First-principles data

1. Nb2Mo4IrAl (No. 6): DFT-PBEsol (remark: doubtful) bulk resistivity at room temperature 179.5 μΩ cm
2. ZnO (P63mc), +1% biaxial strain in the (11-20) plane: DFT-r2SCAN E_strain 1.449 meV atom⁻¹, mean in-plane stress σ∥ (positive = tensile) 1.997 GPa
3. Tl2Pb2S3 (No. 12): DFT (LDA) calculated band-gap energy 0.00 eV
4. Cu2ZnSiS4 (Pmn21), +0.75% uniaxial strain along [001]: AM05 calculated minimum direct band gap 1.631 eV [experimental value: unstrained Cu2ZnSiS4 (wurtz-stannite, Pmn21): smallest direct gap = 3.32 eV (300 K)]
5. NaBGeO4 (I-4): HLE17 (remark: doubtful) harmonic mean of the directional hole effective masses 3.463 mₑ
6. AgPSnS4 (No. 74): DFT-PBEsol lowest Γ-point phonon frequency excluding acoustic modes (imaginary reported as negative) -156.9 cm⁻¹
7. BaY2O4 (No. 63), keeping the BaLa2O4 lattice: DFT-HSE06 (remark: without LO-TO splitting) highest Γ-point phonon frequency 486 cm⁻¹
8. BaPt2As (No. 122): DFT (LDA) (remark: doubtful) average DOS within approximately ±0.2 eV of the Fermi level 0.322 states/eV per atom
9. CdSnGe2As4 (No. 82): HSE03 calculated band-gap energy 0.00 eV
10. In3Te4 (No. 166), (0001)-plane biaxial strain: +1%, cell clamped out of plane: rVV10 average nearest-neighbor distance ⟨dNN⟩ 3.023 Å, minimum distance from Te to its nearest neighbors 2.954 Å, maximum first-shell bond length around tellurium 3.303 Å
11. CdHgZn4Se6 (No. 156): PET-OMat-S+D3(BJ) (machine-learned potential) isotropic shear modulus μ (Hill approximation) 20.20 GPa, Hill-averaged Young's modulus 54.11 GPa, second-order elastic constant C11 81.24 GPa, second-order elastic constant C12 43.37 GPa, second-order elastic constant C13 37.74 GPa, second-order elastic constant C33 107.6 GPa
12. MgTiPt6 (No. 123): SevenNet-0 (machine-learned potential) (remark: without LO-TO splitting) highest Γ-point phonon frequency 242 cm⁻¹
13. Nb3RuMo4 (No. 123): DFT-PBEsol (remark: without LO-TO splitting) highest Γ-point phonon frequency 254 cm⁻¹
14. LiNbO2 (P63/mmc), +3% uniaxial strain along [11-20]: DFT (LDA) E_strain 10.10 meV atom⁻¹, uniaxial normal stress (compression negative) 11.92 GPa
15. Zr2N (No. 58): LAK atomic volume 16.7 Å³/atom
16. Ga2AlB3N2P4 (No. 8), +1.5% (001) biaxial strain: DFT-PBEsol E_strain 4.954 meV atom⁻¹, mean in-plane stress σ∥ (positive = tensile) 3.971 GPa
17. WMo8 (No. 139): DFT-PBEsol (remark: without LO-TO splitting) highest Γ-point phonon frequency 260 cm⁻¹
18. Mo2IrNi (No. 139): DFT-HSE06 calculated band-gap energy 0.00 eV
19. Ta8MnMo (No. 2): DFT-HSE06 average DOS within approximately ±0.2 eV of the Fermi level 0.706 states/eV per atom
20. MgPtO3 (No. 63): GAM electron effective mass 1.38 mₑ
21. AgZr2Al (No. 123): EAM (force field) lowest Γ-point phonon frequency excluding acoustic modes (imaginary reported as negative) 80.40 cm⁻¹
22. Ta2ZrN3 (No. 46): DFT-r2SCAN ρ_calc 11.45 g/cm³, average nearest-neighbor distance ⟨dNN⟩ 2.086 Å, lattice parameter along the a axis 5.950 Å, unit cell dimension b 9.155 Å, unit-cell parameter c 5.273 Å, ⟨d⟩ from the Zr site to its 6 NNs 2.247 Å
23. Rb2LuGaBr5Cl (No. 1): DFT-HSE06 largest normal-mode wavenumber at the simulation cell's Brillouin-zone center 231.8 cm⁻¹
24. TiIr (No. 63): HISS atomic volume 14.6 Å³/atom [experimental value: TiIr (P4/mmm): volume = 14.74 Å³/atom (diffraction)]
25. Ta2O5 (Cmmm), -1% biaxial strain in the (001) plane: DFT-PBEsol calculated band-gap energy 2.12 eV [experimental value: unstrained Ta2O5 (phase not stated): band gap = 4.0 eV (approximate)]
26. GaB2P3 (No. 156): DFT-r2SCAN ρ_calc 3.556 g/cm³, average nearest-neighbor distance ⟨dNN⟩ 2.024 Å, lattice parameter along the a axis 3.413 Å, unit-cell parameter c 8.529 Å, ⟨d⟩ from the Ga site to its 4 NNs 2.248 Å
27. In4Ga2AsP3Sb2 (P1): DFT-r2SCAN largest normal-mode wavenumber at the simulation cell's Brillouin-zone center 344.7 cm⁻¹, mixing energy relative to In2GaAs2Sb and In2GaP2Sb in the Cm structure -1.718 meV atom⁻¹
28. BaSn2N2 (No. 166): DFT (LDA) enthalpy of formation -0.50 eV atom⁻¹
29. Na2HgTe2 (No. 139): DFT-HSE06 calculated band-gap energy 1.64 eV
30. KIn3As2Te2 (P-4m2): DFT-r2SCAN enthalpy of formation -0.56 eV atom⁻¹
31. SrLa (No. 187): DFT-r2SCAN enthalpy of formation 0.16 eV atom⁻¹
32. MgAs2 (No. 98): SevenNet-0 (machine-learned potential) enthalpy of formation -0.30 eV atom⁻¹